At the MACE-MPA-0 (machine-learned potential) level, gamma-TiAl (P4/mmm) (uniaxial strain ε = -1% along [100]) shows an E<sub>strain</sub> of 0.862 meV per atom and a σ (uniaxial, tension positive) of -1.724 GPa.

According to DFT (PBE), tistarite (Ti<sub>2</sub>O<sub>3</sub>) has a volume per atom of 10.5 Å³ per atom. Experimentally, it has a volume of 10.53 Å³/atom (diffraction).

At the DFT (PBE) level, LaScAl<sub>2</sub>O<sub>6</sub> (P-3m1) (-0.5% equibiaxial strain in (10-10)) shows a hole effective mass m<sub>h</sub>* harmonically averaged over directions of 1.789 m₀, an E<sub>strain</sub> of 0.404 meV per atom and a half-trace of the in-plane stress tensor (compression negative) of -1.071 GPa.

At the DFT (PBEsol) level, hexagonal Na<sub>3</sub>Sb shows a softest optical mode frequency at q = 0 (negative if unstable) of 45.09 1/cm.

According to MACE-MPA-0 (machine-learned potential), Mn2CuCoGe2 (P-6m2) (+0.8% uniaxial strain along [1-100]) has an E<sub>strain</sub> of 0.450 meV per atom and a σ (uniaxial, tension positive) of 1.349 GPa.

According to vdW-DF-C09, open-framework Si (Si24) (uniaxial strain ε = -3.6% along [010]) (remark: doubtful: the gap is so narrow that the bands may be inverted) has an electron effective mass m* of 0.33 m₀. Experimentally, unstrained Si (phase not stated) has an electron mass of 0.19 m_e (smallest effective mass).

According to DFT (PBEsol), CoNi<sub>3</sub>Si<sub>8</sub> (Pmmm) (at 5 GPa) (remark: doubtful) has a mean density of states in a window of roughly ±0.4 eV centred on E<sub>F</sub> of 0.175 states/eV per atom.

At the DFT (LDA) level, ReNbTe<sub>4</sub> (P3m1) (at 1.5 GPa) shows a mean density of states in a window of roughly ±0.2 eV centred on E<sub>F</sub> of 0.840 states/eV per atom, a spin polarization near E<sub>F</sub> of 14.17 % and a maximum local spin moment of 0.417 μB.

According to DFT (PBEsol), Ag<sub>6</sub>ZnSn (Pmm2) (+1.2% equibiaxial strain in (100)) has a maximum first-shell bond length around silver of 3.068 Å and an out-of-plane strain ε<sub>⊥</sub> for the (100) orientation of -1.184 %.

According to DFT (r2SCAN), Rb<sub>2</sub>HgF<sub>4</sub> (I4/mmm) (at 2 GPa) has a volume per atom of 19.8 Å³ per atom.

At the DFT (PBE) level, Mo<sub>3</sub>Co<sub>2</sub>Ni (Cmmm) shows a mean density of states in a window of roughly ±0.2 eV centred on E<sub>F</sub> of 0.778 states/eV per atom.

According to DFT (r2SCAN), Cr2TlO5 (Pmn21) has a theoretical k-mesh bandgap (can be wider than the actual bandgap, values under 0.1 eV given as 0) of 0.15 eV.